Computed values

InNi4Yb7Ge12 in P4/m, #83
functional: DFT (r2SCAN)
lowest plasmon energy: 15.40 eV
hyperbolic window width: 0.00 eV

HgFr2H4 in Pnma, #62
functional: DFT (r2SCAN)
Hg-site Vzz: -4.26 ×10²¹ V/m²
(Vxx − Vyy)/Vzz at the Hg site: 0.97
Hg quadrupolar coupling constant CQ (absolute value): 39.8 MHz
highest NQR transition frequency for Hg: 22.8 MHz

GaNi8 in I4/mmm, #139
functional: r²SCAN + SOC
magnetocrystalline anisotropy energy per unit volume: -0.49 MJ/m³
E_MCA: -0.037 meV per magnetic atom

antimony telluride in C2/m, #12
functional: r²SCAN + SOC
remark: The undoped crystal's own electrons and holes change the coefficient by 10 μV/K or more up to 10¹⁹ per cm³ at 600 K and up to 10²⁰ at 900 K, and the second set's often at heavier doping and lower temperature too. Those values, of which some even have their sign reversed, hang on the gap, and on giving electrons and holes the same relaxation time. r2SCAN usually makes a gap too narrow. HSE06 gives these bands a gap of 0.38 eV
intrinsic S(600 K) along the σ_max axis: -10 μV K⁻¹
intrinsic S(900 K) along the σ_max axis: -25 μV K⁻¹
thermoelectric power of the undoped crystal along its second-best conducting axis at 600 K: -26 μV K⁻¹

RhPS4 in P-1
functional: r²SCAN+rVV10 and r²SCAN
h⁺ polaron eff. mass: 1.6 mₑ

collinsite (Ca2Mg(PO4)2·2H2O), interstitial hydrogen (H_i)
functional: r²SCAN with HSE06 band edges
E(+1/−1) - E_VBM: 4.44 eV
E_CBM - E(+1/−1): 3.03 eV

Y2FeIrSi2 in P-4m2
functional: DFT (r2SCAN)
Ir quadrupolar coupling constant CQ (absolute value): 153 MHz
highest NQR transition frequency for Ir: 76.6 MHz
Si-site Vzz: -0.18 ×10²¹ V/m²
(Vxx − Vyy)/Vzz at the Si site: 0.21

AlZn2O2N in Cmc21, #36, antisite oxygen on the nitrogen sublattice (ON), in equilibrium with the phases into which the crystal would decompose
functional: r²SCAN with HSE06 band edges
remark: further charges may be stable
ΔHf (EF = E_VBM + Eg/2): -0.51 eV

C2/m TiO(20-1) on Pm-3m CsPbBr3(100)
functional: r²SCAN+rVV10 with HSE06 band edges
remark: this method failed a lab check: a barrier's change between two metals on one substrate
electron barrier height: 0.09 eV

LaMgAuSi2 in I-4m2
functional: DFT (r2SCAN)
Au-site Vzz: -3.17 ×10²¹ V/m²
(Vxx − Vyy)/Vzz at the Au site: 0.00
Au quadrupolar coupling constant CQ (absolute value): 42.0 MHz
highest NQR transition frequency for Au: 21.0 MHz

wittichenite Cu3BiS3, on the r2SCAN structure
functional: G₀W₀@r²SCAN
theoretical min. direct gap: 1.73 eV
experiment: Cu3BiS3 (P212121): smallest direct gap 1.18 eV (film, 80 K, optical absorption onset)

IrRh2Ti3 in P4/mmm, #123, 193Ir Mössbauer spectroscopy
functional: DFT (r2SCAN)
Ir Mössbauer ΔEQ: -0.33 mm/s
Ir-site Vzz: -2.16 ×10²¹ V/m²
(Vxx − Vyy)/Vzz at the Ir site: 0.00

Zn2CoTi in Pmmn, #59
functional: r²SCAN + SOC
Ti orbital moment for magnetization along the b axis: -0.018 μ_B
orbital moment μL of Ti for spins parallel to the c axis: -0.007 μ_B
orbital moment μL of Co for spins parallel to the c axis: 0.058 μ_B

delafossite copper aluminum oxide in R-3m, #166, on the r2SCAN structure
functional: r²SCAN with independent particles and G0W0's gap, at 589 nm
refractive index: 2.25
double refraction: 0.375

In2BaAs2 in P2/m, #10
functional: HSE06 + SOC
undoped conductivity σ divided by scattering time τ at room temperature: 2e-06 ×10¹⁸ per Ω m s

In2AuMg2 in I4/mmm, #139, 197Au Mössbauer spectroscopy
functional: DFT (r2SCAN)
Au Mössbauer ΔEQ: 0.09 mm/s

Zn6Fe2Mn in C2/m, #12
functional: r²SCAN + SOC
manganese orbital moment m_orb for the [0.87 0 1] spin direction: 0.013 μ_B
iron orbital moment m_orb for the [0.87 0 1] spin direction: 0.050 μ_B
Mn orbital moment for magnetization along the b axis: 0.012 μ_B
Fe orbital moment for magnetization along the b axis: 0.052 μ_B

Pt2NiFe5 in Pbam, #55
functional: r²SCAN + SOC
magnetocrystalline anisotropy energy per unit volume: 0.31 MJ/m³
E_MCA: 0.034 meV per magnetic atom
μ₀H_a: 0.42 T
κ (magnetic hardness): 0.34
theoretical maximum energy product: 483 kJ/m³

CaAuScTe3 in Cmcm, 197Au Mössbauer spectrum
functional: r²SCAN+rVV10
Au Mössbauer ΔEQ: 0.93 mm/s
Au-site Vzz: 8.48 ×10²¹ V/m²
(Vxx − Vyy)/Vzz at the Au site: 0.47

PtMnGeO6 in P-31c, #163
functional: r²SCAN+U
bulk elastic modulus: 184 GPa

IrTiBa2O6 in Fm-3m, #225
functional: DFT (r2SCAN)
Ir spin moment magnitude (with SOC): 0.22 μ_B
spin contribution to the total magnetic moment with SOC: 0.48 μB per formula unit

silicon, selenium on a lattice site (SeSi)
functional: DD-RSH-CAM
remark: further charges may be stable
E(+2/+1) - E_VBM: 0.44 eV
E_CBM - E(+2/+1): 0.65 eV
E(+1/0) - E_VBM: 0.83 eV
E_CBM - E(+1/0): 0.25 eV
experiment: Si (Fd-3m): defect level below the conduction band 0.59 eV (for Se, double donor, singly ionized (+/2+), isolated substitutional), defect level below the conduction band 306.7 meV, or 0.3067 eV (for Se, double donor, neutral centre (0/+), isolated, ground state 1s(A1)), defect level below the conduction band 300 meV (for Se, donor, thermal ionisation energy), defect level below the conduction band 306.7 meV (for Se, donor, optical ionisation energy)

K2SmMoO8P in Ibca, #73, at 300 K
functional: DFT (r2SCAN)
four-phonon percentage of the total scattering rate of heat-carrying phonons: 20
100 × κC/(κP + κC): 48

rhombohedral perovskite lanthanum aluminate, vacancy-magnesium pair (VAl–MgAl)
functional: hybrid DFT (HSE06)
remark: the host may rearrange around Mg_Al–v_Al(0); a level of Mg_Al–v_Al may be missing
E(0/−2) - E_VBM: 1.34 eV
E_CBM - E(0/−2): 4.12 eV

AlNi6Sb in P4/mmm, #123
functional: r²SCAN + SOC
magnetocrystalline anisotropy energy per unit volume: -0.035 MJ/m³
E_MCA: -0.0041 meV per magnetic atom

IrNiCaP2 in I-4m2, #119
functional: DFT (r2SCAN)
Ir-site Vzz: -5.79 ×10²¹ V/m²
(Vxx − Vyy)/Vzz at the Ir site: 0.00
Ir quadrupolar coupling constant CQ (absolute value): 114 MHz
highest NQR transition frequency for Ir: 57.1 MHz

SrCd2P2 in P-3m1, electrons
functional: HSE06 + SOC
(S²σ/τ)_max at room temperature: 12 ×10¹⁰ W/(m K² s)
(S²σ/τ)_max at T = 600 K: 42 ×10¹⁰ W/(m K² s)
(S²σ/τ)_max at T = 900 K: 77 ×10¹⁰ W/(m K² s)

cubic C(110) on top of hexagonal AlN(11-20)
functional: r²SCAN+rVV10
work of separation W_sep: 2.03 J/m^2
interface dipole (ID): 1.94 eV

RhFrF6 in R-3, #148
functional: r²SCAN + SOC
magnetocrystalline anisotropy energy per unit volume: -12.2 MJ/m³
E_MCA: -11 meV per magnetic atom

Zr2Cr2Ge2C in C2/m
functional: DFT (r2SCAN)
TCW: -585 K

AuNiSe4 in P2/m, #10, 197Au Mössbauer spectroscopy
functional: DFT (r2SCAN)
Au Mössbauer ΔEQ: 2.58 mm/s
Au-site Vzz: 23.8 ×10²¹ V/m²
(Vxx − Vyy)/Vzz at the Au site: 0.36

Na2OsF6 in P-31m
functional: DFT (r2SCAN)
Os-site Vzz: -46.0 ×10²¹ V/m²
(Vxx − Vyy)/Vzz at the Os site: 0.00